(210)-oriented Pd₂AgZn surface in I4/mmm; r2SCAN; workfunction: 4.34 eV
Ba₂CaBi₂ in Pnma; r²SCAN+rVV10; bulk modulus B: 19 GPa
CdMn₃Sb₄O₁₄ in P3₁21; r²SCAN+U; calculated density: 6.17 g cm⁻³; decomposition energy ΔE_d (compound minus competing phases): 32 meV per atom
KNaNb2O6 in R3; DD-r²SCANH with spin-orbit coupling; difference between the lowest direct and fundamental band gaps (E_dir − E_g) in DD-r2SCANH: 0.00 eV
YGeAsO6 in P312, temperature: 300; Boltzmann equation in PET-MAD, on a structure that the potential relaxed and DFT didn't; ratio of coherences' conductivity κ_C to total lattice thermal conductivity at 300 K (Boltzmann equation, machine-learned force field): 2.14 %; 4ph share of the total scattering rate of heat-carrying phonons at 300 K (phonon BTE with an ML potential): 2.4 %; mean free path above which phonons carry half of the heat at 300 K (Boltzmann transport, machine-learned potential): 42.2 nm; BTE-calculated a-axis lattice thermal conductivity κ_L at T = 300 K using a machine learning potential (MLP): 16.46 W/m-K; κ_lat along the b axis at 300 K from the phonon Boltzmann equation with a machine-learned potential: 16.46 W/m-K; MLIP-based BTE lattice thermal conductivity along c at 300 K: 12.03 W/m-K
ZnBeTe₂ in P4̄m2; HSE06; calculated direct band gap: 2.37 eV
Ca2Be3N3F in Cmce; HSE06; volume per atom: 11.0 Å^3/atom
Cu₂CdGeTe₂S₂ in C2; Boltzmann equation in r²SCAN; off-diagonal share of the lattice thermal conductivity at 300 K from r2SCAN Boltzmann transport: 2.06 %; r2SCAN Boltzmann-transport lattice thermal conductivity anisotropy (highest/lowest direction) at 300 K: 1.13; lattice thermal conductivity along the least conductive direction at 300 K (BTE, r2SCAN): 3.46 W/m-K; mean relative phonon linewidth at 300 K (BTE, r2SCAN): 2.35 %; orientationally averaged κ_lat at 300 K from r2SCAN: 3.7 W/m-K
AgHg₂GaS₄ in I4̄2m; r2SCAN; volume per atom: 23.7 Å^3/atom
(201)-oriented RhAsTe surface in P2₁3; r2SCAN; γ_surf: 1.17 J/m^2
(0001)-oriented AlSiS₃ surface in R3̄; r²SCAN+rVV10; γ_surf: 0.15 J/m^2
Ba₂CaAl₂O₆ in R3̄m; r2SCAN; calculated bandgap energy: 4.52 eV
ζ-V2O5 in C2/m; r²SCAN+rVV10; rigidity modulus: 40 GPa; tensile modulus: 101 GPa
beta-Ca₃N₂; r2SCAN; largest principal value of the r2SCAN BTE lattice thermal conductivity tensor at 300 K: 8.21 W/m-K
Sc7ZrO4 in R3m; PBEsol; volume per atom: 15.2 Å^3/atom
ReRuOs₂ in P6̄m2; time-dependent r²SCAN; position of the main maximum of −Im(1/ε) in TD-DFT: 30.5 eV
(111̄)-oriented LiBi₃S₅ surface in C2/m; r²SCAN+rVV10; γ_surf: 0.50 J/m^2
Ba₂HgS₃ in Pnma; r2SCAN; bulk modulus B: 44 GPa
Cd₂AsI in I4̄2d; r²SCAN+rVV10; calculated density: 5.32 g cm⁻³; decomposition energy ΔE_d (compound minus competing phases): 21 meV per atom; cohesive energy (E_coh): 2.14 eV per atom
Hf₃ZrC₂ in R3̄m; r2SCAN; v_F (rms): 3.72 10⁵ m/s; ħω_p,a: 3.76 eV; plasma energy along the b direction: 3.76 eV; ω_p,c: 2.94 eV; ω_p,mid/ω_p,min: 1.3
TiTaO4 in P2/c; r2SCAN (remark: the magnetic order is undecided); net magnetization: 0.17 μB/atom
(010)-oriented orthorhombic perovskite NaMgH₃ surface; r2SCAN; γ_surf: 0.51 J/m^2
MgFe₂PdO₆ in Pna2₁; r²SCAN+U; bulk modulus B: 141 GPa
Ag₂HgSiTe₄ in I4̄; r2SCAN; formation energy from the elements: -0.14 eV per atom
SrIn2O4 in Fd-3m, (210) surface; r2SCAN (remark: may be polar); γ_surf: 1.26 J/m^2
Al₆Ge₄O₁₅ in R3; r2SCAN; formation energy from the elements: -2.62 eV per atom
TlInS₂ in I4cm; r2SCAN; calculated bandgap energy: 1.24 eV [experiment: TlInS2 (monoclinic layered, C2/c): band gap 2.23 eV (300 K, optical measurements)]
K₂BaNi₃O₆ in P1̄, temperature: 300; r²SCAN+U (remark: without scattering by spins); maximum directional κ_L at 300 K from the r2SCAN+U phonon Boltzmann transport equation: 4.47 W/m-K; r2SCAN+U BTE mean phonon thermal conductivity at 300 K neglecting phonon-isotope scattering: 2.95 W/m-K; lattice thermal conductivity along the a axis at 300 K from the Boltzmann transport equation with r2SCAN+U: 2.89 W/m-K; b-axis κ_L at 300 K from the phonon BTE with r2SCAN+U: 1.53 W/m-K; κ_L along c at 300 K (r2SCAN+U, phonon BTE): 4.47 W/m-K
Fe3Ni in P4/mmm, (211) surface; r2SCAN; γ_surf: 2.54 J/m^2
TeSeO₄ in C2; HSE06; formation energy from the elements: -0.73 eV per atom
MnSiP₅ in C2/m; HSE06; calculated bandgap energy: 1.10 eV
Na₄Li₂CaPdSc₂O₈ in P1̄; r²SCAN+rVV10; volume per atom: 12.2 Å^3/atom